{"compound": "Fr2MgH4", "space_group": "I4/mmm", "system": "neutral H interstitial, 35-atom cell", "method": "DFT-HSE06", "calculated largest spacing between adjacent energy levels near the Fermi level [eV]": 2.234, "calculated HOMO-LUMO energy gap ΔEHL [eV]": 1.455, "total magnetic moment per cell [Bohr magnetons]": 1}
{"compound": "MgAl2Se4", "space_group": "I-4", "method": "r²SCAN+D4", "calculated largest spacing between adjacent energy levels near the Fermi level [eV]": 3.375, "calculated HOMO-LUMO energy gap ΔEHL [eV]": 3.375}
{"compound": "hexagonal beta-CuCNS", "system": "substitutional boron on the copper site, 1 in 8", "method": "DFT-HSE06", "calculated largest spacing between adjacent energy levels near the Fermi level [eV]": 0.849, "calculated HOMO-LUMO energy gap ΔEHL [eV]": 0.000, "total magnetic moment per cell [Bohr magnetons]": 2, "largest on-site spin moment [Bohr magnetons]": 0.249, "experimental value": "undoped CuCNS (P63mc): band gap = 3.6 eV"}
{"compound": "trigonal MgZn2S2Te", "space_group": "P3m1", "system": "neutral vacant Mg site (VMg), 54 atoms/cell", "method": "DFT-PBEsol", "calculated largest spacing between adjacent energy levels near the Fermi level [eV]": 0.741, "calculated HOMO-LUMO energy gap ΔEHL [eV]": 0.000}